Computed values

| Compound | Symmetry | Method | Average volume per atom [Å^3/atom] | measured |
|---|---|---|---|---|
| B2 ScRu | - | PET-MAD-S 1.6 (machine-learned potential) | 16.3 | volume = 16.43 Å³/atom (diffraction) |
| BaCo9P5 | #194 | PBE | 12.9 | - |